Simulation summary

r2SCAN gives hexagonal dilithium peroxide (P63/mmc, #194) an average volume per atom of 8.0 Å^3/atom. In experiments on it, the volume is 8.37 Å³/atom (diffraction).

r2SCAN, with independent particles gives Pd2CuCd (P4/mmm, #123) a thin-film extinction coefficient (k) at λ = 248 nm of 1.81 and a real part of the film's complex refractive index at 248 nm of 1.49.

r2SCAN+U gives Ca3Ti5O12 (R-3c, #167) (remark: the magnetic order is undecided) a maximum magnetic moment on an individual atom of 0.69 μ_B, a μ_0M of 0.00 T and an E(lowest non-FM order) − E(FM) of -1 meV per magnetic atom.

r2SCAN, Reuss's bound at 300 K predicts that cubic perovskite strontium metasilicate has a r2SCAN-calculated K_Reuss at 300 K of 216.4 GPa. When it is measured, the bulk modulus is 211 GPa (diamond-anvil cell P-V data).

r2SCAN gives La4GaTe3 (P2/c, #13) a r2SCAN electron-phonon resistivity at 300 K in the lowest-resistivity direction of 44.96 uOhm cm.

r2SCAN+rVV10 gives Ac3SnSe2 (C2/c, #15) a width of the hyperbolic energy window of 0.00 eV, a CIELAB chroma of 1, a lightness in CIE L*a*b* colour space of 60, a color coordinate a* of 0.00, a b* value of -1 and a lowest plasma energy E_p over electric-field directions of 3.15 eV.

r2SCAN+rVV10 predicts that defect chalcopyrite zinc indium selenide has a lowest Γ-point optical vibrational wavenumber of 67 1/cm and a highest phonon frequency of 239.3 1/cm.

HSE06 gives Sr3W2O9 (C2/c) a calculated direct band gap of 4.45 eV, a calculated band gap including spin-orbit coupling of 4.39 eV, a ρ of 7.08 g/cm^3 and an energy relative to competing phases of 29 meV/atom.

r2SCAN0 predicts that Na5AlO4 (Pbca) has a ΔH_f of -1.99 eV atom⁻¹.

r2SCAN predicts that ZnBeO2(210) surface (Pna21, #33) has a surface energy γ of 1.28 J/m^2.

r2SCAN predicts that ordered BeTe0.5Se0.5 (I-42d, #122) has a bulk modulus K of 68 GPa.

r2SCAN predicts that alpha-sodium aluminum dioxide has a ΔH_f of -2.79 eV atom⁻¹. In experiments on NaAlO2 (Pna21), the formation enthalpy is -1136 kJ/mol, or -2.9434 eV/atom (298 K).

r2SCAN+rVV10 predicts that the (110) surface of In4SnSe8 (P-4) has a surface energy γ of 0.61 J/m^2.

r2SCAN+rVV10 predicts that Zr3Cu2O(210) surface (P4132, #213) has a surface energy γ of 1.94 J/m^2.

r2SCAN+U predicts that Zn2NiSeO6 (R3, #146) has a ρ of 6.05 g/cm^3 and an energy relative to competing phases of 59 meV/atom.

r2SCAN predicts that Ba3Ru2O9 (R-3c, #167) has a ΔH_f of -2.04 eV atom⁻¹.

AMSET without the carriers' screening of phonons (r2SCAN's bands fitted to HSE06's, with spin-orbit coupling) predicts that wurtzite-derived zinc silicon nitride has a relative contribution of polar optical phonons to electron scattering in the pure crystal at 900 K of 95 %, an AMSET peak σS² along the most favourable axis divided by σS² along the least favourable axis at equal n-type doping and 900 K of 1.2, a peak n-type thermoelectric power factor S²σ at 900 K along the most favorable axis, from AMSET of 4.1 μW/(cm K²), an electron conductivity σ_n at 900 K (10¹⁹ electrons/cm³, AMSET) of 33 S/cm and a μ_e (n = 10¹⁹ cm⁻³, 900 K, AMSET) of 21 cm² V⁻¹ s⁻¹.

r2SCAN+rVV10 predicts that the (101) surface of S (Pnnm) has a surface energy γ of 0.12 J/m^2.

r2SCAN predicts that tetragonal lead(II) titanate(111) surface (P4mm, #99) has a surface energy γ of 0.92 J/m^2.

HSE06 predicts that ZnGaAsS (R3m, #160) (temperature: 300) has a BTE-predicted c-direction phonon thermal conductivity κ_ph at 300 K in HSE06 of 19.43 W/(m·K).

HSE06 gives Li2Ta4O11 (R-3c, #167) a static dielectric constant κ of 48.3.

HSE06 gives Bi2Sn3Te6 (R-3m, #166) a calculated direct band gap of 0.56 eV.

Eliashberg theory (on r2SCAN's linear response, with PBEsol's spin-orbit correction) gives Pb4As3 (R-3m, #166) (spin-orbit: if heavy) an intrinsic coherence length ξ_0 (r²SCAN, SOC-corrected where applicable) of 396 nm and a λ⟨ω²⟩ (r2SCAN, with any SOC correction) of 74 meV².

r2SCAN+U gives SrV2O6 (Pnma) a ρ of 4.22 g/cm^3 and an energy relative to competing phases of -5 meV/atom.

r2SCAN gives NdFe2Ge2 (I4/mmm, #139) (remark: 4f moments left out) a net spin moment of 1.07 μB per atom. As measured, NdFe2Ge2 (I4/mmm) has a saturation moment per atom of 0.64 μB (in a saturating field, along c, 2 K, SQUID magnetisation at 55 kOe).

r2SCAN+D4 predicts that YB (R-3m, #166) has a bulk modulus K of 84 GPa.

Boltzmann equation in the hybrid HSE06 gives alpha-ferric fluoride a HSE06 coherence fraction κ_C/(κ_P + κ_C) at 300 K of 13.51 % and a mean relative phonon linewidth at 300 K (HSE06) of 4.1 %.

r2SCAN predicts that Dy6Ni2Pb (Immm, #71) (remark: 4f moments left out) has a net spin moment of 0.00 μB per atom.

Boltzmann equation in r2SCAN+U predicts that Na4Ni5O10 (P-1, #2) (remark: without scattering by spins) has a ratio of maximum to minimum directional lattice thermal conductivity at 300 K from the Boltzmann transport equation with r2SCAN+U of 2.31, a lattice thermal conductivity along the least conductive direction at 300 K (BTE, r2SCAN+U) of 4.67 W/(m·K), a r2SCAN+U BTE lattice thermal conductivity κ_lat at 300 K, averaged over x, y and z of 8.38 W/(m·K) and an average κ_lat (r2SCAN+U, 300 K, grain size 20 nm) of 4.07 W/(m·K).

r2SCAN predicts that Zr8C3O2(310) surface (C2/m, #12) has a work function of 3.09 eV.

r2SCAN predicts that Zr2Co6C (Fm-3m, #225) has a ρ of 8.72 g/cm^3, an energy relative to competing phases of 179 meV/atom, an energy of cohesion of 5.39 eV atom⁻¹ and a D(E_F) of 0.29 per eV per atom.

r2SCAN gives CaTi2SnO6(031) surface (Amm2, #38) a surface energy γ of 1.04 J/m^2.